With r2SCAN+D3(BJ), we obtain for C2H4Sb4 [Cc] (at 4.5 GPa) a V/N of 15 Å³ per atom.
With DFT (PBEsol), we obtain for Cr<sub>2</sub>P [Fm-3m, No. 225] a V/N of 13 Å³ per atom. Experimentally, Cr2P (Imm2) has a volume of 12.10 Å³/atom (diffraction).